Er2Mn3Si5 (P4/mnc): calculated and measured properties

Volume. Calculations give 15.19 Å³/atom with r²SCAN. Measurements give 15.05 Å³/atom (diffraction).